Within PET-MAD-S 1.6 (machine-learned potential), MgTaCu4 [F-43m] (-0.75% biaxial strain in the (001) plane) is found to have a volume of 13.4 Å³ per atom.

Within rev-vdW-DF2, ordered Sn0.5Si2.5N4 [F-43m] is found to have a volume of 9.2 Å³ per atom.

HfPd7 [Fm-3m] (at 1.5 GPa) was studied in DFT-PBEsol, where its volume equals 14.9 Å³ per atom.

Within PBEsol+D3, O [P42/mnm] (at 3 GPa) is found to have a volume of 13.7 Å³ per atom.

Within DFT-PBEsol, Na2GeI4 [I4/mmm] is found to have a volume of 38.0 Å³ per atom.

Experiment gives unstrained Rh (Fm-3m) a volume of 13.75 Å³/atom (diffraction). Within DFT (LDA), face-centered cubic Rh (-1.2% uniaxial strain along [111]) is found to have a volume of 13.1 Å³ per atom.

B2AsN [R3m] was studied in hybrid DFT (HSE06), where its volume equals 9.6 Å³ per atom.

Cr8Ir [I4/mmm] (-3% uniaxial strain along [001]) was studied in DFT (r2SCAN), where its volume equals 11.5 Å³ per atom.

In the lab, PdSe2 (Pbca) at ambient pressure shows a volume of 21.20 Å³/atom (diffraction). pyrite-type PdSe2 (at 4 GPa) was studied in DFT (r2SCAN), where its volume equals 19.4 Å³ per atom.

Within MACE-MPA-0 (machine-learned potential), Hf3InP [Cmcm] is found to have a volume of 20.7 Å³ per atom.

Within DFT (LDA), ordered Li3As0.5Sb0.5 [P-6m2] is found to have a volume of 16.9 Å³ per atom.

Within DFT (r2SCAN), γ′-Ni3Al [Pm-3m] (+2% biaxial strain in the (001) plane) is found to have a volume of 11.1 Å³ per atom.

Y3PdNiCuAl3 [P-6] was studied in SevenNet-0 (machine-learned potential), where its volume equals 19.3 Å³ per atom.

rhombohedral BiAlO3 was studied in AM05, where its volume equals 11.0 Å³ per atom.

Experimentally, unstrained ZnGeN2 (Pna21) has a volume of 11.40 Å³/atom (diffraction). orthorhombic ZnGeN2 [Pna21] (+1.5% uniaxial strain along [100]) was studied in DFT-PBEsol, where its volume equals 11.5 Å³ per atom.

When unstrained ZnSiO3 (C2/c) is measured, the volume is 11.05 Å³/atom (diffraction). Within DFT (r2SCAN), ZnSiO3 [Ibam] (+2% uniaxial strain along [001]) is found to have a volume of 13.9 Å³ per atom.

Within BEEF-vdW, Ta3NbW2C3 [P3m1] is found to have a volume of 13.5 Å³ per atom.

TiVO4 [I-4m2] was studied in DFT-PBEsol, where its volume equals 11.0 Å³ per atom.

Within r2SCAN+D3(BJ), Ca6SO2Cl6 [P-31m] is found to have a volume of 22.4 Å³ per atom.

Within SevenNet-l3i5 (machine-learned potential), Rb3SbF6 [R3] (-2% biaxial strain in the (0001) plane) is found to have a volume of 21.8 Å³ per atom.

YPd5Al4 [P4/mmm] (+1.5% uniaxial strain along [100]) was studied in HISS, where its volume equals 15.4 Å³ per atom.

Pd5Au [P4/mmm] was studied in PET-OMAD-S (machine-learned potential), where its volume equals 14.9 Å³ per atom.

Measurements on TaSe2 (P63/mmc) at ambient pressure find a volume of 21.75 Å³/atom (diffraction). Within r2SCAN+rVV10, TaSe2 [R3m] (at 6 GPa) is found to have a volume of 20.2 Å³ per atom.

WSb2 [I4/mcm] was studied in SCAN, where its volume equals 20.6 Å³ per atom.